Computed values

TaMo10 (110) surface (space group C2/m, #12), 4.1 Å thick film by rev-vdW-DF2 (remark: doubtful: it includes the strain energy of another functional's geometry) -> E_surf 3.33 J m⁻²
MnAg8 (space group I4/mmm) by DFT-PBEsol -> total magnetic moment per atom 0.47 Bohr magnetons per atom
ordered ReSe0.5Te1.5 (space group P-1, #2), isolated sheet, thickness of 2 layers by HSE06+D3 -> ionization potential 5.07 eV
AuIn (10-10) surface (space group P63/mmc, #194), 14.9 Å thick film by DFT (LDA) (remark: doubtful) -> N(E) within ~0.2 eV of EF 0.381 states/eV per atom
BaCrO4 (space group I41/amd), (110) surface, 8.3 Å film by HSE12 -> theoretical bandgap energy 4.47 eV; vs observed: bulk BaCrO4 (Pnma): optical gap 2.63 eV (at an unstated temperature)
NiAs-type SnCu, Fe incorporated on the Cu sublattice, 1-in-16 replacement by DFT (r2SCAN) -> lattice parameter a 4.132 Å, c 5.029 Å, ⟨d⟩ from the doped site to its 8 NNs 2.646 Å, ΔV/V (per-atom volumes) -0.029 %
ordered Mg0.25Zn0.75Se0.25Te0.75 (space group Pmm2, #25) by HSEsol -> me* 0.14 m_0
Ca2LaInSeS3 (space group Pm) by MS1 -> E_mix (ref. Ca2LaInSe4 and Ca2LaInS4, both P2/m) 0.514 meV atom⁻¹
Sr2ZnGeN (010) surface (space group P21/m, #11), 3.8 Å thick film by HISS -> theoretical bandgap energy 1.00 eV
AgC4N3 (space group Ima2), As substituting for C (site 3 of 3), 1 in 32 by DD-RSH-CAM (remark: doubtful) -> theoretical width of the largest electronic gap close to EF 2.891 eV
Ba3ScTa2O9 (space group P-3m1, #164), N incorporated on the O sublattice (next to 2 Ta), 1-in-18 replacement by vdW-DF2 -> N(E) within ~0.4 eV of EF 0.175 states/eV per atom
IrNi6Cu (space group P4/mmm, #123) by DFT (r2SCAN) -> N(E) within ~0.4 eV of EF 1.021 states/eV per atom, spin polarization near EF -51.08 %, maximum local spin moment 0.877 Bohr magnetons
lead metastannate (PbSnO3) (space group R-3c, #167), (11-20) surface, 5.8 Å thick film by hybrid DFT (HSE06) -> EA 1.37 eV
ordered Cd0.6Zn0.4S (100) surface (space group C2, #5), 13.4 Å thick film by PET-OMat-S+D3(BJ) (machine-learned potential) -> E_surf 0.97 J m⁻²
CaPb4S5 (space group I4/m, #87), neutral S monovacancy (next to 1 Ca and 5 Pb), 30-atom host supercell by DFT (r2SCAN) -> average outward breathing displacement of the defect's nearest neighbours -0.064 Å, largest displacement magnitude among host-lattice atoms 0.275 Å
ordered GaTe0.125Se0.75S0.125 (space group P3m1, #156), neutral Ga monovacancy (site 2 of 8), pure-element reservoirs, 48-atom supercell by r2SCAN+D3(BJ) -> energy of formation 2.55 eV
ordered Cd0.5Zn0.5SiAs2 (space group I-4, #82) by DFT-PBEsol (remark: doubtful) -> static εr 15.5
AuCu3-type TmIn3 by DFT-PBEsol -> V/N 23.7 Å³/atom; vs observed: volume 23.72 Å³/atom (diffraction)
Mg3Cd3S4Te2 (space group Pm, #6), neutral Mg monovacancy (site 1 of 3), 24-atom host supercell by HISS -> theoretical width of the largest electronic gap close to EF 1.810 eV, theoretical gap between the highest occupied and lowest unoccupied levels 0.000 eV, total magnetization of the cell 2 Bohr magnetons, maximum local spin moment 0.459 Bohr magnetons
HgZnSTe (space group P-4m2) by DFT (r2SCAN) -> lattice parameter a 4.234 Å, c 12.08 Å
CaNi3CuB (space group P6/mmm, #191), Au incorporated on the Cu sublattice, 1-in-6 replacement by DFT-PBEsol -> substitution energy -0.54 eV
zinc indium selenide (ZnIn2Se4), isolated sheet by hybrid DFT (HSE06) (remark: doubtful) -> theoretical width of the largest electronic gap close to EF 0.346 eV
Ag2InGaGeO6 (space group C2, #5) by DFT-PBEsol -> formation energy from the elements -1.30 eV atom⁻¹
MoRuAl4 (space group Cmmm, #65) by DFT-PBEsol -> formation energy from the elements -0.34 eV atom⁻¹